With PBEsol, we obtain for Li2TaNbO6 (space group R-3) a bulk modulus of 149 GPa.
Calculations on ordered InP<sub>0.2</sub>As<sub>0.8</sub> (space group Cm, no. 8) with MACE-MPA-0 (machine-learned potential) yield a bulk modulus of 56 GPa.
Calculations on TaNb2C3 (space group P-3m1) with PET-MAD-S 1.6 (machine-learned potential) yield a bulk modulus of 238 GPa.
Calculations on ReSSe (space group P-3m1, no. 164) with PBE+D3(BJ) yield a bulk modulus of 54 GPa.
Calculations on Pd2AlSi2 (space group P-3m1) with MACE-MPA-0 (machine-learned potential) yield a bulk modulus of 124 GPa.
With PET-OMat-S (machine-learned potential), we obtain for HfRu<sub>2</sub>VO<sub>8</sub> (space group P-4m2, no. 115) a bulk modulus of 168 GPa.
Experiment gives ScN (Fm-3m) a bulk modulus of 221 GPa (powder, synchrotron XRD in a diamond anvil cell to 53.9 GPa). With PBEsol, we obtain for rock-salt scandium nitride (space group Fm-3m, no. 225) a bulk modulus of 212 GPa.
Calculations on CuAu-ordered In<sub>0.5</sub>Ga<sub>0.5</sub>Sb with LDA yield a bulk modulus of 52 GPa.
With WC, we obtain for CdSc<sub>2</sub>S<sub>4</sub> (space group I-4, no. 82) a bulk modulus of 25 GPa.
With SevenNet-l3i5 (machine-learned potential), we obtain for VWC (space group P3m1, no. 156) a bulk modulus of 260 GPa.
With PBEsol, we obtain for SnPbGe<sub>2</sub> (space group Pmm2, no. 25) a bulk modulus of 46 GPa.
With SevenNet-l3i5 (machine-learned potential), we obtain for Au<sub>2</sub>AgIn (space group P3m1, no. 156) a bulk modulus of 79 GPa.